1. tetragonal PtRhTaZn [I-4m2]: RPA@r2SCAN formation energy -0.65 eV/atom
2. orthorhombic As<sub>2</sub>Hg [Pna2<sub>1</sub>]: DFT-HSE06 formation energy -0.02 eV/atom
3. tetragonal RhRu<sub>3</sub>Sn<sub>8</sub> [P422]: DFT-HSE06 formation energy -0.28 eV/atom
4. fluorite CaF<sub>2</sub>, optimized from an Immm cell: DFT (LDA) formation energy -4.20 eV/atom [measured: formation enthalpy -1220 kJ/mol (298 K)]
5. tetragonal GaInNa<sub>2</sub>Se<sub>4</sub> [I-4]: r2SCAN+D3(BJ) (remark: doubtful: it includes the strain energy of another functional's geometry) formation energy -1.00 eV/atom
6. tetragonal AlCuNi<sub>2</sub> [P4/mmm]: DFT-PBEsol formation energy -0.42 eV/atom [measured: AlCuNi2 (alloy, Pm-3m): formation enthalpy -155.6 kJ/mol (high-temperature direct reaction calorimetry)]
7. orthorhombic AgBa<sub>2</sub>CuGe<sub>6</sub> [Amm2]: SOGGA11 formation energy -0.47 eV/atom
8. Sr2ZrO4 [Pbam]: DFT (LDA) (remark: doubtful: it includes the strain energy of another functional's geometry) formation energy -3.63 eV/atom
9. orthorhombic Al<sub>4</sub>CuIrNi<sub>2</sub> [Pmm2]: MS-B86bl formation energy -0.66 eV/atom
10. orthorhombic AgMg<sub>4</sub>Sc<sub>4</sub>Zn [Cmmm]: DFT-PBEsol (remark: doubtful: it relaxed to a cell whose proportions differ from the given one's by over 8%) formation energy -0.14 eV/atom
11. tetragonal Mg<sub>2</sub>P<sub>4</sub>PbSi [I-4]: DFT-HSE06 formation energy -0.33 eV/atom
12. hexagonal AgCuGa [P-6m2]: r2SCAN-L formation energy 0.03 eV/atom
13. LiTaIrGa [F-43m]: DFT-PBEsol formation energy -0.59 eV/atom
14. trigonal F<sub>6</sub>KRbZr [P312]: DFT-PBEsol formation energy -3.40 eV/atom
15. trigonal F<sub>6</sub>HfLi<sub>2</sub> [P-31m]: DFT-r2SCAN formation energy -3.78 eV/atom
16. tetragonal BaHNaO [P4/nmm]: DFT-HSE06 (remark: doubtful: it includes the strain energy of another functional's geometry) formation energy -1.36 eV/atom
17. Pd6CuNiZn4 [I4/mmm]: OFR2 (remark: doubtful: it includes the strain energy of another functional's geometry) formation energy -0.39 eV/atom
18. Ba2Ag2Se3 [C2/m]: N12 formation energy -1.10 eV/atom
19. trigonal CaMn<sub>2</sub>O<sub>8</sub> [P-3m1]: optB88-vdW formation energy -1.92 eV/atom
20. orthorhombic C<sub>3</sub>HfTaW [Imm2]: DFT-PBEsol formation energy -0.54 eV/atom
21. orthorhombic MoRh<sub>5</sub>W<sub>2</sub> [Amm2]: DFT-r2SCAN formation energy -0.21 eV/atom
22. Zn4SeTe3 [Pmm2]: DFT-PBEsol formation energy -0.45 eV/atom
23. cubic LaN [I-43m]: SOGGA formation energy -1.13 eV/atom [measured: LaN (Fm-3m): formation enthalpy -1.642 eV/atom (powder, 298 K, oxide melt solution calorimetry)]
24. monoclinic Hf<sub>5</sub>InN<sub>4</sub> [Pm]: PET-OMat-S (machine-learned potential) (remark: doubtful: it includes the strain energy of another functional's geometry) formation energy -1.29 eV/atom
25. cubic Cr<sub>3</sub>Ir [Pm-3n]: DFT (LDA) formation energy -0.08 eV/atom
26. hexagonal HfSe<sub>2</sub>Te<sub>2</sub>W [P-6m2]: DFT-PBEsol (remark: doubtful: it includes the strain energy of another functional's geometry) formation energy -0.53 eV/atom
27. BaMg2P2 [I4/mmm]: DFT-PBEsol formation energy -0.93 eV/atom
28. tetragonal As<sub>4</sub>BeMgSn<sub>2</sub> [I-42m]: DFT-PBEsol formation energy -0.20 eV/atom
29. Cu2ZnGeS2Se2 [Fmm2]: DFT-PBEsol formation energy -0.41 eV/atom
30. rhombohedral Al<sub>4</sub>NP<sub>3</sub> [R3m]: DFT-HSE06 formation energy -0.66 eV/atom
31. MgAuO2 [C2/m]: DFT-HSE06 formation energy -1.10 eV/atom
32. NaLiHgF6 [P312]: PET-MAD-S 1.6 (machine-learned potential) formation energy -1.93 eV/atom